[GGA-PBE] InAlPSb [Pmm2], in the unit cell of InAlAsSb: computed band gap = 0.0 eV
[rev-vdW-DF2] platinum monogermanide [P6_3mc]: computed band gap = 0.0 eV [lab value: PtGe (phase not stated): band gap = 0 eV (a metal, no gap)]
[HSE] HfSSe [P2_1/m], +0.8% axial strain in the [001] direction: computed band gap = 1.3 eV
[GW (G0W0@PBE)] rock-salt calcium sulfide [Fm-3m]: computed band gap = 4.2 eV [lab value: band gap = 4.43 eV (NaCl type, single crystal, 2 K, indirect, X conduction band to Γ valence band)]
[PBEsol+D3(BJ)] LiCuS [F-43m], at 8 GPa: computed band gap = 1.5 eV [lab value: LiCuS (phase not stated): optical gap = 2.0 eV (assuming indirect transition, sputtered film, optical transmission and reflection)]
[GFN1-xTB (tight binding)] WMo2ReS8 [P3m1], shear strain of +3% between the [1-100] and [11-20] directions: computed band gap = 0.0 eV
[LDA] tetragonal tungsten trioxide [P4/ncc], at 2 GPa: computed band gap = 1.0 eV [lab value: WO3 (P21/c): band gap = 2.7 eV (n-type)]
[r2SCAN+rVV10] Hf2NbN3 [P-3m1], +4.5% axial strain in the [0001] direction: computed band gap = 0.0 eV
[HSE06@PBE] La2YLuO6 [P3m1]: computed band gap = 5.9 eV
[PBE0@PBE] CdZnSSe [Pmc2_1]: computed band gap = 2.8 eV [lab value: Cd0.5Zn0.5S0.5Se0.5 (wurtzite, P63mc): band gap = 2.45 eV (film, 300 K, optical transmission)]
[WC] PtNi2RuAl2 [P4mm]: computed band gap = 0.0 eV
[GGA-PBEsol] BAl2N3 [P6_3mc]: computed band gap = 4.2 eV
[GW (G0W0@PBE)] Mo2SeTe3 [P3m1], +2% axial strain in the [11-20] direction: computed band gap = 0.8 eV
[GGA-PBEsol] Al2AsN [F-43m]: computed band gap = 0.0 eV
[vdW-DF-C09] Cs2BaSnI6 [P4/m], -1% biaxial strain in the (001) plane: computed band gap = 1.5 eV
[HSE06@PBE] mercury thiogallate [I-4], in the unit cell of HgGa2Se4: computed band gap = 2.1 eV [lab value: HgGa2S4 (I-4): band gap = 3.0 eV (extrapolated to 0 K, by photoluminescence excitation, on a single crystal)]
[r²SCAN] SrBaZr2O6 [Amm2]: computed band gap = 3.8 eV
[HSE06@PBE] Li2LuCl5 [I4/m], -2.25% uniaxial strain along [110]: computed band gap = 6.3 eV
[GW (G0W0@PBE)] InGaAlP3 [Cm], at 1 GPa: computed band gap = 2.2 eV
[r2SCAN+rVV10] BiI3-type arsenic triiodide, in the unit cell of SbI3: computed band gap = 2.3 eV [lab value: unstrained AsI3 (R-3): band gap = 2.31 eV (90 K, indirect, optical absorption)]
[HSE] cobalt blue (CoAl2O4), under biaxial strain of +1.2% in the (001) plane: computed band gap = 5.1 eV [lab value: CoAl2O4 (Fd-3m): band gap = 3.9 eV (powder, nanostructure, diffuse reflectance)]
[r²SCAN] zinc silicon nitride [P3m1]: computed band gap = 1.0 eV
[HSE] TiSF2 [P4/mmm], in the unit cell of HfSF2: computed band gap = 0.6 eV
[GGA-PBE] Heusler TaRu2Al [Fm-3m], at 5 GPa: computed band gap = 0.0 eV
[GGA-PBE] Pd4V2Si3 [Amm2]: computed band gap = 0.0 eV
[B3PW91] beta-germanium telluride (remark: doubtful: the step to a band edge, which was taken from another method's bands, may not hold here): computed band gap = 0.7 eV [lab value: GeTe (amorphous): optical gap = 0.7 eV (amorphous)]
[GGA-PBEsol] BiAl3O6 [Cm]: computed band gap = 0.4 eV
[r²SCAN] PbZn6S7 [R3m]: computed band gap = 0.7 eV
[PBE+D3(BJ)] InGaS2 [P-6m2]: computed band gap = 1.0 eV
[GGA-PBEsol] SrCaF4 [R-3m], (0001)-plane biaxial strain: +3%, cell clamped out of plane: computed band gap = 6.6 eV
[HSE03] ScGe2SbTe5 [P3m1]: computed band gap = 0.6 eV
[GW (G0W0@PBE)] MgZnO2 [P-4m2], shear strain of +1.8% between the [100] and [001] directions: computed band gap = 3.9 eV [lab value: Mg0.5Zn0.5O (alloy): band gap = 4.5 eV (film, metastable solid solution)]